Calculated properties

Formula & Space group & Case & expt. & Theory & Result \\
\hline
In2 S4 Te1 & I4/m, #87 & - & - & r²SCAN+rVV10 & lattice contribution to the thermal conductivity along a at 300 K (Boltzmann transport, r2SCAN functional) 3.98 W/m·K; b-axis κl at T = 300 K obtained by solving the BTE with the r²SCAN functional 3.98 W/m·K; κL,c(300 K) from DFT (r2SCAN) + phonon BTE 4.57 W/m·K; thermal-conductivity-weighted median phonon mean free path at 300 K from r2SCAN BTE calculations 50.6 nm; average LTC at 300 K excluding isotope scattering, from r2SCAN Boltzmann transport calculations 4.21 W/m·K; proportion of heat-carrying phonon scattering due to four-phonon interactions in an r2SCAN BTE calculation at 300 K 9.0 % \\
zirconium niobium carbide (ZrNb2C3) & P63/mmc, #194 & - & - & r²SCAN with the coupling to phonons & linear specific heat coefficient at the r2SCAN level 6.49 mJ/(mol K²) \\
C1 F1 Sc2 & P4/mmm, #123 & - & - & r2SCAN meta-GGA & square root of the Fermi-surface average of v_F² 4.92 10⁵ m/s; ωp,a 4.20 eV; plasma frequency along the b axis 4.20 eV; plasma frequency along the c axis 4.64 eV \\
iron ditelluride (FeTe2) & Pa-3, #205 & - & FeTe2 (ε, Pnnm): formation enthalpy -17.3 kcal/mol (298 K) & r²SCAN+rVV10 & formation energy per atom -0.06 eV atom⁻¹ \\
zirconium niobium nitride (ZrNb12N) & I4/mmm, #139 & spin-orbit: if heavy & - & anisotropic Eliashberg theory in r²SCAN & r2SCAN superconducting critical temperature from the anisotropic Eliashberg equations with any spin–orbit coupling (SOC) correction applied 13.6 K \\
zinc selenate (ZnSeO4) & I-4, #82 & - & - & HSE06 hybrid DFT & calculated E_gap 5.31 eV \\
intermetallic CaPr2Ni2 & P-6m2, #187 & - & - & r2SCAN meta-GGA & volumetric mass density 5.00 g/cm^3; energy relative to competing phases 3 meV per atom; D(EF) 0.83 per eV per atom \\
molybdenite (molybdenum disulfide) & P63/mmc, #194 & - & Young's modulus 200 GPa (bulk, approximate) & r²SCAN+D4 & shear modulus G 32 GPa; tensile modulus 79 GPa \\
Hf3Pt3Sb4 & I-43d & - & - & r2SCAN meta-GGA & net magnetic moment μ 0.00 μ_B/atom \\
ScTi2Ru3 & P4/mmm & - & - & r²SCAN, harmonic & min. optical phonon freq. at Γ (DFT-r2SCAN, neg. if imag.) 106 cm^-1; highest zone-centre mode frequency from r²SCAN, neglecting LO–TO splitting 357 cm^-1; softest cell-doubling zone-boundary phonon in r2SCAN (imaginary frequencies given as negative) 53 cm^-1; r²SCAN minimum phonon frequency (negative if imaginary, otherwise set to 0) 0 cm^-1; highest r2SCAN phonon frequency 367 cm^-1; ⟨ωph⟩ (r2SCAN) 208 cm^-1 \\
ordered Mg0.25Cd0.75Sb2 & C222, #21 & temperature: 600, bands: hse06, carriers: holes, doping: 19 & - & AMSET without the carriers' screening of phonons (r²SCAN's bands fitted to HSE06's, with spin-orbit coupling) & polar optical phonon scattering rate of holes in the pure crystal at 600 K 72.4 per ps; thermoelectric power from AMSET for 10¹⁹ holes/cm³ at 600 K 439 uV/K \\
ruthenium vanadium oxide (RuVO4) & P21, #4 & - & - & r2SCAN meta-GGA & bulk elastic modulus 224 GPa \\
Li3InBi2 & I-42d & (111) surface & - & r²SCAN+rVV10 & surface formation energy 0.50 J m⁻² \\
ordered Mg0.5Zn0.5Sb2 & F222, #22 & - & - & r²SCAN+rVV10 & bulk elastic modulus 38 GPa \\
Al2 C3 N6(10-11) & R-3c, #167 & - & - & r2SCAN meta-GGA & surface formation energy 0.67 J m⁻² \\
barium gold phosphide (Ba2AuP) & Fm-3m, #225 & temperature: 300 & - & r2SCAN meta-GGA & κL,c(300 K) from DFT (r2SCAN) + phonon BTE 1.17 W/m·K \\
OsIr3Al4 & R-3m & - & - & r2SCAN meta-GGA & volumetric mass density 13.58 g/cm^3; energy relative to competing phases -12 meV per atom; cohesive energy (E_coh) 6.43 eV atom⁻¹; D(EF) 0.13 per eV per atom \\
silver mercury aluminum telluride (AgHg2AlTe4) & I-4, #82 & temperature: 300, bands: hse06, carriers: electrons, doping: 19 & - & perturbation theory (r²SCAN) & high-frequency dielectric constant used as input to AMSET 10.8 \\
magnesium germanium nitride (MgGeN2) & I-42d, #122 & temperature: 300, grain: 20 & - & Boltzmann equation in r²SCAN+rVV10 & r2SCAN BTE lattice thermal conductivity at 300 K, averaged over x, y and z 68.72 W/m·K; smallest principal value of the lattice thermal conductivity tensor at 300 K from the Boltzmann transport equation with r²SCAN 66.84 W/m·K; ratio of maximum to minimum directional lattice thermal conductivity at 300 K from the Boltzmann transport equation with the r2SCAN functional 1.08; mean fractional phonon linewidth at T = 300 K from r²SCAN Boltzmann transport calculations 0.36 %; wave-like tunneling fraction of the lattice thermal conductivity at 300 K from the Boltzmann transport equation with r2SCAN 0.53 %; average lattice thermal conductivity at 300 K for a grain size of 20 nm (r2SCAN+rVV10) 12.2 W/m·K \\
CsLaCuTe3 & Cmcm & - & - & r2SCAN meta-GGA & transparency bandwidth above the lowest plasmon energy 0.00 eV; spectral width of the hyperbolic region 0.29 eV; metric chroma (C*) 15; perceptual lightness L* 51; CIE a* -1; colour coordinate b* -15 \\
S1 Se5 & C2, #5 & - & - & HSEsol & volume per atom 26.4 A^3/atom \\
rutile manganese dioxide & - & - & volume 9.25 Å³/atom (diffraction) & r2SCAN meta-GGA & volume per atom 9.2 A^3/atom \\
zirconium aluminum carbide (Zr3AlC3) & P63/mmc, #194 & - & - & r2SCAN meta-GGA & phonon-limited resistivity at 300 K along the most conductive direction (r2SCAN) 20.93 μΩ·cm; resistivity anisotropy ρ_max/ρ_min (r2SCAN) 4.83; Ziman resistivity ρe-ph at T = 77 K (r²SCAN) 2.16 μΩ·cm; phonon-limited temperature coefficient of resistivity α (r2SCAN, 300 K) 0.453 % per K; τ_Drude (300 K, r2SCAN) 15.3 fs; intraband plasma energy at the r2SCAN level 3.36 eV \\
tetragonal dimanganese boride & I4/mcm, #140 & - & volume 9.29 Å³/atom (diffraction) & r2SCAN meta-GGA & volume per atom 9.2 A^3/atom \\